First-principles data

[revM06] SrSiN2 (I-42d): volume = 13.1 Å³/atom; vs lab value: SrSiN2 (P21/c): volume = 13.71 Å³/atom (150 K, diffraction)
[MACE-MPA-0 (machine-learned potential)] Ta8Ge3C (P422): volume = 16.0 Å³/atom
[GGA-PBEsol] PdTe2 (P-3m1), -2% uniaxial strain along [11-20]: volume = 23.8 Å³/atom; vs lab value: unstrained PdTe2 (P-3m1): volume = 23.90 Å³/atom (113 K, diffraction)
[GGA-PBEsol] NaAgIn2Se3Te (P1): volume = 29.9 Å³/atom